How well do first-principles methods describe A15 Ti3Ir (Pm-3n)?

### Debye temperature
| source | value | notes |
|---|---|---|
| GGA-PBEsol | 158 K | calculated |
| revPBE+D3 | 230 K | calculated |
| AM05 | 167 K | calculated |
| LDA | 153 K | calculated |
| vdW-DF-cx | 153 K | calculated |
| PBE+D3 | 197 K | calculated |
| rVV10 | 172 K | calculated |
| revTPSS | 178 K | calculated |
| experiment | 238 K | calorimetric, specific heat |

### Band gap
| source | value | notes |
|---|---|---|
| HISS | 0.00 eV | calculated |
| rMS-RPBEl | 0.00 eV | calculated |
| r²SCAN | 0.00 eV | calculated |
| GGA-PBEsol | 0.00 eV | calculated |
| LDA | 0.00 eV | calculated |
| HSE12s | 0.00 eV | calculated |
| LAK | 0.00 eV | calculated |
| vdW-DF3-opt2 | 0.00 eV | calculated |
| OFR2 | 0.00 eV | calculated |
| GGA-PBE | 0.00 eV | calculated |
| HSE | 0.00 eV | calculated |
| BEEF-vdW | 0.00 eV | calculated |
| r2SCAN+D3(BJ)-ATM | 0.00 eV | calculated |
| rSCAN | 0.00 eV | calculated |
| experiment | 0 eV | a metal, no gap |

### Lattice constant a
| source | value | notes |
|---|---|---|
| GGA-PBE | 5.016 Å | calculated |
| GGA-PBEsol | 4.952 Å | calculated |
| optB86b-vdW | 4.978 Å | calculated |
| PBE+D3 | 4.947 Å | calculated |
| revPBE+D3 | 4.913 Å | calculated |
| r2SCAN+D4 | 4.992 Å | calculated |
| r²SCAN | 4.996 Å | calculated |
| SCAN | 4.978 Å | calculated |
| LDA | 4.908 Å | calculated |
| rev-vdW-DF2 | 4.981 Å | calculated |
| BEEF-vdW | 5.018 Å | calculated |
| HSE | 4.992 Å | calculated |
| B3LYP | 5.035 Å | calculated |
| LAK | 5.058 Å | calculated |
| experiment | 5.007 Å | Cr3Si type (A15) |
| experiment | 5.01 Å | A15 |
| experiment | 5.008 Å | A15 |
| experiment | 5.009 Å | A15 |

### Volume
| source | value | notes |
|---|---|---|
| HSEsol | 15.1 Å³/atom | calculated |
| MS2 | 15.48 Å³/atom | calculated |
| r2SCAN+D4 | 15.55 Å³/atom | calculated |
| vdW-DF-cx | 15.25 Å³/atom | calculated |
| r2SCAN+D3(BJ)-ATM | 15.44 Å³/atom | calculated |
| RPBE | 16.13 Å³/atom | calculated |
| r²SCAN | 15.64 Å³/atom | calculated |
| revTPSS | 15.34 Å³/atom | calculated |
| GGA-PBEsol | 15.21 Å³/atom | calculated |
| LDA | 14.82 Å³/atom | calculated |
| PBE0 | 15.53 Å³/atom | calculated |
| HSE | 15.47 Å³/atom | calculated |
| HISS | 15.37 Å³/atom | calculated |
| GGA-PBE | 15.76 Å³/atom | calculated |
| experiment | 15.71 Å³/atom | diffraction |